CaTi2SnO6 (space group Pmc2_1) / DFT-r2SCAN / bulk modulus: 122 GPa
AgHg2InSe4 (space group I-42m) / r2SCAN+rVV10 / bulk modulus: 51 GPa
MAX-phase Ti2AlN / DFT-r2SCAN / bulk modulus: 168 GPa; vs expt.: bulk modulus 169 GPa (MAX phase)
YSbS4 (space group P-1) / r2SCAN+rVV10 / bulk modulus: 21 GPa
Cs2KSbBr6 (space group Fm-3m) / DFT-r2SCAN / bulk modulus: 15 GPa
Mn6NiPdN2 (space group P4/mmm) / DFT-r2SCAN / bulk modulus: 137 GPa
NiSb2O4 (space group P42/mbc) / r2SCAN+U / bulk modulus: 65 GPa
auricupride (Cu3Au) / DFT-r2SCAN / bulk modulus: 161 GPa; vs expt.: bulk modulus 152 GPa
CoGaSn (space group Pnma) / DFT-r2SCAN / bulk modulus: 96 GPa
Li3RhH4 (space group Cmcm) / DFT-r2SCAN / bulk modulus: 42 GPa
Ho3Ni2Si3 (space group Cmcm) / DFT-r2SCAN / bulk modulus: 112 GPa
ordered Mg0.5Cd0.5Se (space group P-4m2) / r2SCAN+rVV10 / bulk modulus: 52 GPa